According to DFT-PBEsol, Mg2Pd6B in Fm-3m (remark: without LO-TO splitting) has a highest optical phonon frequency at Γ of 590 cm-1.
According to DFT-PBEsol, an ultrathin sheet of ZnSnSe2 (+3.6% in-plane biaxial strain) (remark: doubtful) has an electron affinity χ of 4.51 eV.
Experimentally, unstrained TiO2 (Pnma) has a volume of 11.43 Å³/atom (diffraction). According to DFT-HSE06, ramsdellite-type titanium(IV) oxide (+1.5% [010] uniaxial strain) has a volume per atom of 11.5 Å3/atom.
At the DFT-HSE06 level, BaCaMnO4 in I4mm shows a maximum local spin moment of 2.700 Bohr magnetons.
According to DFT-r2SCAN, BaTi2O5 (BT2) in Pnma (under uniaxial strain of +1.6% in the [010] direction, other dimensions fixed) has an average electron effective mass of 2.31 mₑ.
According to AM05, Pd2V2GeSi in Pmc21 (using the Ta2Pd2GeSi cell parameters) has a total magnetic moment per atom of 0.31 μ_B/atom.
According to DFT-PBEsol, WSe3 in C2/m has a formation enthalpy of -0.08 eV/atom.
According to DFT-r2SCAN, CuLaSe3 in R-3c has a volume per atom of 22.5 Å3/atom.
At the rVV10 level, C46H44N6Se2 in P-1 (remark: doubtful) shows a directionally averaged hole effective mass (harmonic mean) of 0.948 mₑ.
According to r²SCAN+rVV10, ludlockite Fe4PbAs10O22 (ε_biax = -0.5% in the (001) plane) (remark: not the ground state) has a maximum local spin moment of 4.084 Bohr magnetons.
According to r²SCAN+D3(BJ), Sb3Ga3N5As in P3m1 has a volume per atom of 17.4 Å3/atom.
When unstrained Ti3Al (P63/mmc) is measured, the volume is 16.72 Å³/atom (300 K, diffraction). At the r²SCAN+D3(BJ)-ATM level, Ti3Al (trititanium aluminide) in P63/mmc (ε_biax = +1% in the (11-20) plane) shows a volume per atom of 16.5 Å3/atom.
According to DFT-PBEsol, NiCo2Mo3Si3 in P3m1 (+2% [1-100] uniaxial strain) has a theoretical band gap of 0.00 eV.
At the DFT-r2SCAN level, AgW in Pm-3m (under 3 GPa pressure) shows an a of 3.184 Å, a crystal density of 15.01 g/cc, an average distance from each atom to its closest neighbor of 2.757 Å, a distance from tungsten to the closest atom in its first coordination shell of 2.757 Å, a maximum first-shell W–neighbour separation r_max of 2.757 Å and a volumetric change of -1.325 %.
At the r²SCAN+D3(BJ) level, HfS2O6 in P-3m1 (remark: doubtful: two programs disagree under rev-vdW-DF2) shows a unit cell dimension c of 5.341 Å.
At the DFT-HSE06 level, Zn2BeTe3 in Cmc21 shows a theoretical band gap of 2.69 eV.
At the rVV10 level, C3H5As3O8 in Cmc21 shows a formation enthalpy of -0.60 eV/atom.
According to GAM, Mn5Te4 in I4/m (spins ferromagnetic) (remark: doubtful: it includes the strain energy of another functional's geometry) has a formation enthalpy of -0.13 eV/atom.
At the DFT-r2SCAN level, InCuPtHf in F-43m shows a crystal density of 13.55 g/cc, an average distance from each atom to its closest neighbor of 2.801 Å, an a of 6.468 Å and an average nearest-neighbor distance at the 8-coordinate Pt site of 2.801 Å.
According to BEEF-vdW, CuLaBaS2Se in Cmcm (remark: doubtful: it includes the strain energy of another functional's geometry) has a formation enthalpy of -1.77 eV/atom.
According to PET-OMat-S (machine-learned potential), Hg4BeSe3S2 in Imm2 has a formation enthalpy of -0.25 eV/atom.
At the PBEsol+SOC level, Ni5Co4Ru in P3m1 shows a N(E) within ~0.2 eV of E_F of 1.303 states/eV per atom, a maximum local spin moment of 1.686 Bohr magnetons and a largest magnitude of the atomic orbital moment μ_L of 0.072 Bohr magnetons.
At the PET-OMat-S (machine-learned potential) level, Sc3YSb3Te in Imma shows a Voigt–Reuss–Hill shear modulus of 32.29 GPa, a VRH-averaged elastic modulus E of 82.44 GPa, a highest Γ-point phonon frequency of the simulation cell of 200.6 cm-1, an energy relative to the ordered Amm2 structure of 13.55 meV/atom, a Voigt-Reuss-Hill Poisson ratio ν_VRH of 0.276 and a polycrystalline longitudinal sound velocity of 4.336 km s⁻¹.
At the LAK level, AlInZn4O7 in P63/mmc shows an average electron effective mass of 0.28 mₑ.
According to r²SCANh, CS14 in R-3m (under 1 GPa pressure) has a theoretical smallest direct gap of 3.460 eV.
According to DFT-r2SCAN, La2NiSnO6 in P4/mmm (at 6 GPa) has an a of 3.937 Å, a unit cell dimension c of 7.976 Å, a crystal density of 7.404 g/cc, an average distance from each atom to its closest neighbor of 2.102 Å, a distance from lanthanum to the closest atom in its first coordination shell of 2.621 Å and a maximum first-shell La–neighbour separation r_max of 2.995 Å.
According to DFT-PBEsol, CO2 (carbon dioxide) in Cc has a formation enthalpy of -0.96 eV/atom.
At the HSE06+D3(BJ) level, HgSbAs in C2/m (remark: doubtful: it includes the strain energy of another functional's geometry) shows a formation enthalpy of 0.15 eV/atom.
According to rVV10, C2H9N4Se4P in Cc (remark: doubtful) has a directionally averaged hole effective mass (harmonic mean) of 2.606 mₑ.
According to DFT (LDA), LiCaGe in P63/mmc (using the CaZnGe cell parameters) has a N(E) within ~0.2 eV of E_F of 0.890 states/eV per atom.
At the DFT-PBEsol level, LiAlC4N4 in P-43m shows a crystal density of 1.093 g/cc, an average distance from each atom to its closest neighbor of 1.329 Å, an a of 5.941 Å and an average nearest-neighbor distance at the 4-coordinate Al site of 1.964 Å.
According to DFT-r2SCAN, FeCoPtNi in Pmmm (-1% biaxial strain in the (001) plane) has a N(E) within ~0.2 eV of E_F of 0.487 states/eV per atom, a spin polarization near the Fermi level of -39.89 % and a maximum local spin moment of 3.113 Bohr magnetons.